DFT results

trigonal W3S2Se2Te2 (#156), at 1 GPa; evGW@r2SCAN (remark: doubtful: the step to a band edge, which was taken from another method's bands, may not hold here); calculated smallest direct gap: 2.141 eV
monoclinic Sr2Cu2SnSe5 (strontium copper tin selenide) (#12); DFT-r2SCAN; average distance from the Sn site to its 6 nearest neighbors: 2.787 Å
monoclinic KLiZn3O4 (potassium lithium zinc oxide) (#8), +1% biaxial strain in the (001) plane; DFT-r2SCAN; me*: 0.32 m₀
Na2O (P42/mnm); GW (G0W0@r2SCAN); calculated smallest direct gap: 2.568 eV
VCl3, sheet; DFT-PBEsol; DOS near EF (about ±0.2 eV): 0.963 states/eV per atom; spin polarisation near the Fermi level: 100 %; maximum local spin moment: 1.775 Bohr magnetons
orthorhombic sulfurous anhydride (#41); PET-MAD-S 1.6+D3(BJ) (machine-learned potential); atomic volume: 17.7 Å^3/atom; vs observed: volume = 18.45 Å³/atom (143 K, diffraction)
orthorhombic Ba2CuO3 (barium copper oxide) (#71), +2.4% biaxial strain in the (001) plane; DFT-PBEsol; calculated band gap: 0.00 eV
orthorhombic K2Au2HfTe4 (potassium gold hafnium telluride) (#21); LAK; atomic volume: 34.2 Å^3/atom
orthorhombic Cs-Na-Mg-Pb compound CsNaMgPb (#40); SCAN+rVV10; DOS near EF (about ±0.2 eV): 0.392 states/eV per atom
C17H10FN3O2 (P-1), at 1.5 GPa; PET-OMat-S+D3(BJ) (machine-learned potential); lowest optical-branch frequency at the BZ center (negative for an imaginary mode): 38.04 cm^-1
Ga4Al3Sb4As3 (Imm2); HSEsol+SOC; calculated band gap: 0.91 eV
Ni2AgCu5 (C2/m), +1% uniaxial strain along [001]; DFT-r2SCAN; net spin moment: 0.10 μB/atom